Calculated properties

Within DFT (r2SCAN), CoCuRuTi₃ [I4/mmm, no. 139] (biaxially strained by -1.5% in the (001) plane) is found to have a volume of 13.9 Å³ per atom. Within DFT (PBEsol), Nb₂RhTa₃ [P4/mmm, no. 123] is found to have a volume of 16.9 Å³ per atom. Within MEAM (force field), Al₃Pt₂ [P3̄m1, no. 164] is found to have a volume of 16.2 Å³ per atom. C5H5N3O [P-1] (at 4 GPa) was studied in HSE06+D3(BJ), where its volume equals 8.0 Å³ per atom. In experiments on C5H5N3O (P-1) at ambient pressure, the volume is 9.62 Å³/atom (122 K, diffraction). K2NbBr4I2 [I4/mmm] was studied in DFT (PBEsol), where its volume equals 33.4 Å³ per atom. AuBi₂Cu₂Ni₃ [Amm2, no. 38] was studied in DFT (r2SCAN), where its volume equals 15.9 Å³ per atom. ordered Cs₀.₅Rb₀.₅BrCl₂ [R3̄m, no. 166] was studied in hybrid DFT (HSE06), where its volume equals 33.8 Å³ per atom. Within hybrid DFT (HSE06), KAlSiO4 [I-4] (-1% biaxial strain in the (001) plane) is found to have a volume of 15.3 Å³ per atom. Experimentally, unstrained KAlSiO4 (P63) has a volume of 14.35 Å³/atom (diffraction).